YInZnS3 (Cmcm), neutral Zn-on-In antisite, 36-atom cell by r²SCAN (remark: doubtful) => calculated largest gap near EF 0.865 eV
rhombohedral BiAlO3 (R3c), Ir substituting for Bi, 25% Ir by PBEsol => calculated largest gap near EF 1.668 eV, calculated gap between the highest occupied and lowest unoccupied levels 1.668 eV
LiFeW2O8 (C2/c), neutral W vacancy, 48-atom cell by PBE0-1/3 (remark: not the ground state) => calculated largest gap near EF 2.649 eV, calculated gap between the highest occupied and lowest unoccupied levels 2.649 eV, cell spin magnetic moment 14 Bohr magnetons, max. atomic spin moment ms 3.544 Bohr magnetons
V2Ni3O8 (Cmce), Sb_Ni (site 1 of 2), 1 in 6 by HSE06 (remark: doubtful) => calculated largest gap near EF 0.887 eV, calculated gap between the highest occupied and lowest unoccupied levels 0.000 eV, cell spin magnetic moment 7 Bohr magnetons, max. atomic spin moment ms 1.701 Bohr magnetons; vs measured: undoped V2Ni3O8 (Kagome staircase, commensurate antiferromagnetic state, Cmce): band gap = 2.35 eV (single crystal, 1.6 K, optical absorption)
TiYSi2O7 (C2) by r2SCAN0 (remark: doubtful) => calculated largest gap near EF 4.583 eV
CaCr2HfO6 (R3), Mn substituting for Cr (site 1 of 2), 1 in 8 by DD-r2SCANH (remark: doubtful) => calculated largest gap near EF 2.403 eV
HP2-SiS2, Na_Si (site 3 of 3), 1 in 12 by r²SCAN => calculated largest gap near EF 1.665 eV, calculated gap between the highest occupied and lowest unoccupied levels 0.880 eV
RbIn5S8 (C2/m) by DD-RSH-CAM => calculated largest gap near EF 2.677 eV, calculated gap between the highest occupied and lowest unoccupied levels 2.677 eV